Computed values

Q: What does DFT (r2SCAN) give for CaLaFeVO6 (space group Pc) (remark: the magnetic order is undecided)?
A: The magnetic moment is 0.40 μB per atom.

Q: What does r2SCAN, without spin-orbit coupling, averaged at 300 K, over all directions give for DyZnAsO (space group P4/nmm)?
A: The mean hole mass is 0.40 mₑ.

Task: estimate the hybrid DFT (HSE06) result for ordered MgTa0.0625Nb1.9375O6 (space group P1).
Answer: calculated band gap 5.21 eV

Task: estimate the DFT (r2SCAN) result for SrBi2 (space group P21/m).
Answer: density 8.06 g/cm³, energy above competing phases -6 meV/atom, cohesive energy 2.83 eV/atom and states at Fermi level 0.19 per eV per atom

Task: estimate the DFT-PBEsol result for the SrZnBi2(114) surface (space group I4/mmm).
Answer: surface energy 0.58 J/m²

Q: What does HSE06+D3 give for Ge3As2Se6 (space group R-3m)?
A: The calculated band gap is 0.49 eV.

Task: estimate the DFT (r2SCAN) result for Ta2MoRe (space group Fm-3m).
Answer: bulk modulus 271 GPa

Task: estimate the DFT (r2SCAN) result for B2 TiCo (space group Pm-3m).
Answer: shear modulus 90 GPa and Young's modulus 227 GPa
Measurements on it find a shear modulus of 54 GPa and a Young's modulus of 143 GPa.

Q: What does DFT (r2SCAN) give for the P_i defect in Hf3BN2 (space group Immm) (remark: with one N atom pushed out of its site)?
A: The volume that one added P atom takes up is 18.4 Å³.

Task: estimate the DFT (r2SCAN) result for Ta2Rh5Ge (space group Pbam).
Answer: root-mean-square Fermi velocity 2.35 10⁵ m/s, plasma frequency along a 2.66 eV, plasma frequency along b 2.69 eV and plasma frequency along c 2.44 eV

Task: estimate the r2SCAN, with HSE06's ε∞ result for Gd3AlO6 (space group Cmc21).
Answer: highest vibration at Γ, with the longitudinal shift 790 cm⁻¹

Q: What does r2SCAN+rVV10 give for Hf5BN4 (space group I4/m)?
A: The volume is 11.9 Å³ per atom.